formula & space group & system & method & remark & result & measured \\
\hline
Ti6CuN4 & #166 & - & DFT-r2SCAN & - & E_form -1.47 eV per atom & - \\
CaSb4Te7 & P-3m1 & - & optB86b-vdW & - & volume 32.7 Å3/atom & - \\
TaSr2N3 & #15 & - & DFT-r2SCAN & - & volume 17.8 Å3/atom & volume = 17.68 Å³/atom (diffraction) \\
Ti2Sm2O7 & #227 & - & DFT-HSE06 & 4f levels left out & calculated bandgap energy 4.49 eV & band gap = 3.5 eV \\
MgTi3N4 & I4/mmm & (100) surface & r2SCAN+rVV10 & - & surface energy γ 1.66 J m-2 & - \\
CdRh2La2(211) & #127 & - & DFT (LDA) & - & E_vac − EF 3.41 eV & - \\
TiC2O6 & #14 & no spin & DFT-r2SCAN & - & D_calc 2.79 g/cm3; energy of cohesion 6.09 eV per atom & - \\
tetragonal YOF & #129 & - & r2SCAN+rVV10 & - & E_form -4.25 eV per atom & YOF (R-3m): formation enthalpy = -1235 kJ/mol (powder, 298 K, oxide melt drop solution calorimetry) \\
CuSi15N32 & #148 & - & PBE0 & the magnetic order is undecided & largest atomic magnetic moment 0.42 μB; spontaneous magnetization 0.03 T & - \\
Zn7CaO8 & #8 & - & DFT-HSE06 & - & E_form -1.68 eV per atom & - \\
cubic NiP2 & #205 & - & DFT-r2SCAN & - & bulk modulus B0 157 GPa & - \\
TiCaO3(11-20) & #161 & - & DFT-r2SCAN & - & E_vac − E_VBM 6.53 eV & - \\